First-principles data

W2TiSnS8 (space group C2/m)
functional: r²SCAN
ρ: 5.252 g/cc
average nearest-neighbor distance ⟨dNN⟩: 2.426 Å
cell parameter a: 11.80 Å
b: 6.659 Å
c-axis lattice parameter: 7.465 Å
∠(a, c) of the conventional cell: 121.5 °

Cr3Te4 (space group C2/m), (001) surface, 18.4 Å film
functional: GGA-PBE
average nearest-neighbor distance ⟨dNN⟩: 2.700 Å
slab thickness between the outermost nuclei: 17.60 Å
shortest nearest-neighbor distance: 2.577 Å

ordered Sn0.125Ge0.625Si0.25 (space group R3m), neutral silicon-on-germanium antisite defect (site 4 of 5), 32-atom supercell, elemental reference states
functional: LDA
remark: doubtful: it includes the strain energy of another functional's geometry
formation energy E_f: 0.1 eV

Cd2Hg2SeTe3(11-20) surface (space group R3m), d_slab = 4.6 Å
functional: r²SCAN+D3(BJ)
remark: doubtful: it includes the strain energy of another functional's geometry
γ_surf: 0.3 J m-2

In6Ga6P9Sb2As (space group Pm)
functional: PET-OMat-S (machine-learned potential)
ΔEf: -0.2 eV/atom

omega-tungsten diboride, chlorine replacing boron (site 3 of 3), doped with 12.5% chlorine
functional: GGA-PBE
D(E) averaged from about 0.4 eV below to about 0.4 eV above EF: 0.366 states/eV per atom

CuPt-ordered In0.5Al0.5P(11-20) surface (space group R3m), d_slab = 8.0 Å
functional: GGA-PBEsol
γ_surf: 0.8 J m-2

AgCrTe2 (space group R3m)
functional: GGA-PBE
highest spin magnetic moment among all atomic sites: 3.040 Bohr magnetons

GeSSe (space group P2/m), atomically thin sheet, 3 monolayers
functional: PBE+D3(BJ)
remark: doubtful
D(E) averaged from about 0.2 eV below to about 0.2 eV above EF: 0.126 states/eV per atom

indium(I) bromide (space group Cmcm), sulfur replacing bromine, sublattice concentration 1/12
functional: r²SCAN+rVV10
calculated maximum bandgap in the neighbourhood of the Fermi energy: 0.478 eV
calculated gap between the highest occupied and lowest unoccupied levels: 0.000 eV
lab value: InBr (Cmcm): band gap 2.13 eV (an indirect exciton gap, at 2 K, by wavelength-modulated absorption, on a single crystal)

tin diselenide, bromine replacing selenium in a sheet, doped with 12.5% bromine
functional: GGA-PBE
remark: doubtful
WF: 5.2 eV

chalcopyrite In0.5Ga0.5P(110) surface (space group I-42d), d_slab = 6.0 Å
functional: HSE06@PBE
ionization energy: 5.7 eV

ordered Zr0.25Ti0.75O2 (space group Pm), hafnium replacing titanium (site 1 of 3), sublattice concentration 1/6
functional: GGA-PBE
calculated maximum bandgap in the neighbourhood of the Fermi energy: 2.777 eV
calculated gap between the highest occupied and lowest unoccupied levels: 2.777 eV

L10 FePd (space group P4/mmm), (110) surface, 5.7 Å film
functional: BLYP
D(E) averaged from about 0.2 eV below to about 0.2 eV above EF: 1.001 states/eV per atom
electron spin polarization in an energy window around EF: -66.46 %
highest spin magnetic moment among all atomic sites: 3.222 Bohr magnetons

Li2SrGeS4 (space group I-42m), biaxially strained by +0.8% in the (001) plane
functional: LDA
cell parameter a: 6.505 Å
c-axis lattice parameter: 7.513 Å
lab value: unstrained Li2SrGeS4 (I-42m): a = 6.542, c = 7.751 Å (293 K, diffraction)

MgZn5O6 (space group P3m1), neutral vacancy on the oxygen sublattice (site 2 of 6), 36-atom supercell, elemental reference states
functional: PW91
formation energy E_f: 4.1 eV